Simulation summary

Calculations on rhombohedral RhCsSe2 (space group #166) with r2SCAN yield a cell volume per atom of 25.6 Å^3/atom.
With MS-B86bl, we obtain for tetragonal magnesium gallium selenide (space group #111) a cell volume per atom of 26.2 Å^3/atom.
With LDA, we obtain for tetragonal Cu2PuSi2 (space group #139) a cell volume per atom of 14.9 Å^3/atom.
Calculations on RbK2P (space group Pm-3m) with SevenNet-l3i5 (machine-learned potential) yield a cell volume per atom of 40.5 Å^3/atom.
With PET-OMat-S (machine-learned potential), we obtain for monoclinic Sn8Au2Pd3Ni (space group #6) a cell volume per atom of 22.1 Å^3/atom.
Calculations on CsAsF4 (space group C2) with HSE06 yield a cell volume per atom of 22.3 Å^3/atom. As measured, CsAsF4 (P21) has a volume of 21.10 Å³/atom (diffraction).
With HSE06, we obtain for monoclinic MoFeY2CSi2 (space group #8) a cell volume per atom of 16.3 Å^3/atom.
Calculations on rhombohedral AlSrB2O6 (space group #148) (P = 6 GPa) with r2SCAN yield a cell volume per atom of 10.3 Å^3/atom.